First-principles data

Task: estimate the r²SCANh result for rock salt cadmium monoxide.
Answer: atomic volume 12.9 Å³ per atom
In the lab, it shows a volume of 12.94 Å³/atom (diffraction).